Within GGA-PBE, cubic ZrCo2Be intermetallic (Fm-3m) is found to have a volume of 12.6 Å³ per atom.

Within r²SCAN, cubic F3 K1 O3 Si2 (F-43m) is found to have a volume of 11.1 Å³ per atom.

Within GGA-PBEsol, orthorhombic sodium lithium manganese oxide NaLiMnO2 (I212121) is found to have a volume of 11.3 Å³ per atom.

trigonal tungsten disulphide (P31m) was studied in GGA-PBE, where its volume equals 21.5 Å³ per atom. As measured, WS2 (R3m) has a volume of 17.74 Å³/atom (diffraction).

cubic perovskite thallium cadmium chloride was studied in r²SCAN, where its volume equals 27.9 Å³ per atom. When TlCdCl3 (Pnma) is measured, the volume is 26.44 Å³/atom (diffraction).

Within HSE, tetragonal beryllium indium aluminum telluride BeInAlTe4 (I-4) is found to have a volume of 30.7 Å³ per atom.

LuO(OH) (Pnma) was studied in r²SCAN+D4, where its volume equals 10.2 Å³ per atom.

Within r²SCAN, rhombohedral titanium tungsten molybdenum boride TiWMoB6 (R3m) is found to have a volume of 8.9 Å³ per atom.

Within r²SCAN+U+rVV10, tetragonal potassium tetrachloromanganate(II) (I4/mmm) is found to have a volume of 27.4 Å³ per atom.

U4Tc7Si6 (Im-3m) was studied in r²SCAN, where its volume equals 16.2 Å³ per atom.

Within r²SCAN+U, rhombohedral calcium manganate (R-3c) is found to have a volume of 10.3 Å³ per atom.

Within r²SCAN+rVV10, triclinic Cl1 Co1 H5 N2 (P1) is found to have a volume of 9.8 Å³ per atom.

tetragonal rubidium yttrium telluride RbYTe5 (P4bm) was studied in r²SCAN+rVV10, where its volume equals 34.7 Å³ per atom.

Within r²SCAN+rVV10, orthorhombic manganese vanadium sulfide MnV2S4 (Fdd2) is found to have a volume of 16.9 Å³ per atom.

Within r²SCAN, rhombohedral La2Pt intermetallic (R-3m) is found to have a volume of 33.5 Å³ per atom.

cubic ScCo3 intermetallic (Pm-3m) was studied in r²SCAN, where its volume equals 12.8 Å³ per atom.